| Crystal | Symmetry | System | Functional | Volume per atom [Å3/atom] | observed |
|---|---|---|---|---|---|
| Cd7MgSSe7 | No. 156 | - | PET-OMAD-S (machine-learned potential) | 27 | - |
| Ga6N5As | No. 157 | - | DFT-LDA | 13 | - |
| silver tin arsenide (AgSn2As3) | No. 9 | - | PET-OMat-S (machine-learned potential) | 29 | - |
| gold copper gallium oxide (AuCuGa2O4) | No. 187 | pressure: 16 GPa | LDA+U | 10 | - |
| InBrCl2 | P1 | - | PET-OMAD-S+D3(BJ) (machine-learned potential) | 26 | - |
| Sn2GeSi | No. 25 | - | DFT (PBEsol) | 28 | - |
| barium strontium oxide (Ba3SrO4) | No. 65 | - | r2SCAN meta-GGA | 20 | - |
| lanthanum cobalt nickel carbide (LaCo2NiC) | No. 123 | - | r²SCAN+rVV10 | 13 | - |
| B11 AgTi | - | - | HISS | 17 | AgTi (P4/mmm): volume 17.17 Å³/atom (diffraction) |
| In5As3SO2 | Pmm2 | -0.8% uniaxial strain along [100] | PET-OMat-S (machine-learned potential) | 27 | - |
| intermetallic Pd2Au | No. 15 | - | PET-OMAD-S (machine-learned potential) | 15 | - |
| intermetallic HfIrAuIn | No. 216 | - | PET-OMAD-S (machine-learned potential) | 18 | - |